Calculated properties

Crystal & Space group & System & Theory & Remark & Result & observed \\
\hline
Pb$_2$ZrTiO$_6$ & P4/mmm & external pressure of 6 GPa & DFT-PBEsol & - & calculated E$_g$^dir 1.617 eV & - \\
RuCoNi$_2$Si$_8$ & P4mm & - & DFT (LDA) & - & calculated E$_g$ 0.00 eV & - \\
Ni2In-type Mn$_2$Sn & - & uniaxial strain ε = +0.5% along [1$\bar{1}$00] & DFT-PBE & - & near-Fermi-level density of states (DOS, window half-width ≈ 0.2 eV) 0.624 states/eV per atom; spin polarization near E$_F$ -5.39 %; maximum spin magnetic moment on a single atom 3.030 μB; elastic strain energy 0.127 meV per atom; uniaxial normal stress (compression negative) 0.611 GPa & - \\
Nb & Im$\bar{3}$m & - & DFT-r2SCAN & - & near-Fermi-level density of states (DOS, window half-width ≈ 0.2 eV) 1.439 states/eV per atom; mean carrier speed at the Fermi energy 5.872 10⁵ m/s & - \\
Li3SbO4 & I4/mmm & +0.8% biaxial strain in the (001) plane & DFT-PBEsol & - & atomic volume 9.3 Å³ per atom & unstrained Li3SbO4 (P2/c): volume 9.49 Å³/atom (293 K, diffraction) \\
Ge$_3$Bi$_2$Te$_6$ & R3m & +0.5% biaxial strain parallel to (0001) & DFT (LDA) & - & near-Fermi-level density of states (DOS, window half-width ≈ 0.4 eV) 0.251 states/eV per atom; elastic strain energy 0.303 meV per atom; avg. in-plane stress (+ = tension) 0.373 GPa & - \\
NaLiP$_2$F$_{12}$ & R$\bar{3}$m & lattice fixed to that of NaLiSb$_2$F$_{12}$ & DFT-PBE & - & average nearest-neighbor distance 1.748 angstrom; average of the 6 shortest interatomic distances from the P site 1.646 angstrom & - \\
WMoS6 & P4/mmm & - & PET-OMAD-S (machine-learned potential) & - & Voigt–Reuss–Hill shear modulus 33.55 GPa; VRH Young's modulus 90.09 GPa; elastic constant C$_{11}$ 139.4 GPa; elastic constant C$_{12}$ 109.1 GPa; elastic constant C$_{13}$ 36.92 GPa; elastic constant C$_{33}$ 213.2 GPa & - \\
MgPb$_4$S$_3$Se$_2$ & Cm & - & DFT (LDA) & - & atomic volume 24.7 Å³ per atom & - \\
Sb$_2$RuFeO$_6$ & C2/m & - & DFT-r2SCAN & - & near-Fermi-level density of states (DOS, window half-width ≈ 0.2 eV) 0.337 states/eV per atom; spin polarization near E$_F$ -83.99 %; maximum spin magnetic moment on a single atom 3.876 μB & - \\
Si$_5$Ge$_3$ & P$\bar{4}$3m & uniaxial strain ε = -1.5% along [110] & DFT-PBEsol & - & atomic volume 20.9 Å³ per atom & - \\
PbSnSe3 & - & sheet, +2.4% uniaxial strain in its plane, at right angles to a shortest lattice vector & r2SCAN+rVV10 & doubtful & work function 6.05 eV & - \\
rock-salt SrO & Fm-3m & - & GLLB-SC & doubtful & m$_h$* (harmonic average over directions) 1.457 m_e & - \\
Mg$_4$NSbCl$_2$ & I$\bar{4}$m2 & - & PET-OMAD-S (machine-learned potential) & without LO-TO splitting & maximum zone-center phonon frequency (no LO-TO splitting) 656 cm^-1 & - \\
LiScS$_2$ & P3m1 & - & DFT-PBE & - & formation enthalpy -1.55 eV per atom & - \\
Ni13Ga8Ge & C2/m & - & DFT-PBE & - & calculated band gap on the k-point mesh, which may exceed the true gap (0 if below 0.1 eV) 0.00 eV & - \\
Sn$_2$ZnS$_3$ & P3m1 & - & DFT-PBE & - & conduction-band effective mass 0.77 m_e & - \\
Mg2Zn4Se3Te3 & P3m1 & - & DFT-PBE & - & formation enthalpy -0.66 eV per atom & - \\
ScSbSeSTe & - & freestanding sheet, +2% in-plane biaxial strain & GLLB-SC & - & m$_h$* (harmonic average over directions) 0.614 m_e & - \\
TaTe$_2$ & - & freestanding sheet & revPBE & - & near-Fermi-level density of states (DOS, window half-width ≈ 0.2 eV) 0.967 states/eV per atom & - \\
HfZrVN3 & P-3m1 & - & MACE-MPA-0 (machine-learned potential) & - & Voigt–Reuss–Hill shear modulus 113.8 GPa; VRH Young's modulus 296.8 GPa; elastic constant C$_{11}$ 400.0 GPa; elastic constant C$_{12}$ 173.8 GPa; elastic constant C$_{13}$ 187.9 GPa; elastic constant C$_{33}$ 375.5 GPa & - \\
CuAu-ordered Ga2PAs & P-4m2 & +1% biaxial strain in the (001) plane, other dimensions held & DFT-PBE & without LO-TO splitting & maximum zone-center phonon frequency (no LO-TO splitting) 323 cm^-1 & - \\
InBP$_2$ & R3m & - & DFT (LDA) & - & formation enthalpy 0.13 eV per atom & - \\
Zn4Se2TeS & Pmm2 & - & Stillinger-Weber (force field) & - & atomic volume 23.6 Å³ per atom & - \\
GeSc$_2$Se$_2$Te$_2$ & Imm2 & uniaxial strain ε = +1% along [010] & DFT-PBEsol & - & atomic volume 25.5 Å³ per atom & - \\
B1 InSb & - & - & RPBE & - & atomic volume 29.8 Å³ per atom & InSb (F-43m): volume 33.98 Å³/atom (diffraction) \\
Ba3RhFeO6 & R-3c & - & PBE+U & - & atomic volume 15.3 Å³ per atom & - \\
RuSi & F$\bar{4}$3m & - & GW (G0W0 from PBE) & - & calculated E$_g$^dir 0.657 eV & RuSi (P213): band gap 0.26 eV (electrical transport) \\
Ti$_3$Mo$_3$Al$_2$C$_4$ & P$\bar{3}$m1 & external pressure of 4 GPa & TPSS & - & calculated E$_g$ 0.00 eV & - \\
Ga3In2Sb5 & R3m & - & DFT-r2SCAN & - & atomic volume 31.4 Å³ per atom & - \\
WMoO$_6$ & Fm$\bar{3}$m & -1.2% biaxial strain parallel to (001) & DFT-PBEsol & - & calculated E$_g$ 0.25 eV & - \\
BaSrHf2O6 & P4/mmm & +1.6% biaxial strain in the (110) plane, other dimensions held & PET-OMat-S+D3(BJ) (machine-learned potential) & - & elastic strain energy 7.942 meV per atom; avg. in-plane stress (+ = tension) 5.978 GPa & - \\